DFT (PBE) predicts that α-ferrous sulphate (-1.2% [100] uniaxial strain) has an average volume per atom of 12.1 Å3/atom. When unstrained FeSO4 (Pnma) is measured, the volume is 11.81 Å³/atom (293 K, diffraction). DFT (PBE) predicts that molybdenum monoboride (space group I4₁/amd) has a calculated electronic band gap of 0.00 eV. When it is measured, the band gap is 0 eV (α, metallic, no gap). MACE-MPA-0 (machine-learned potential) predicts that Sr₂ZrPbO₆ (space group P4/m) has a C44 of 69.60 GPa, a Poisson's ratio from the Hill-averaged bulk and shear moduli of 0.270, a longitudinal sound speed in the polycrystalline material of 5.839 km s⁻¹, an aggregate shear-wave velocity VS of 3.279 km s⁻¹ and a Debye temperature from elastic wave velocities of 441.6 K. MACE-MPA-0 (machine-learned potential) gives Co₃PdTe₄ (space group P2/m) (biaxially strained by -3.6% in the (100) plane) an E_strained − E_unstrained of 30.78 meV/atom and an average in-plane stress (σxx + σyy)/2 (tensile > 0) of -7.173 GPa.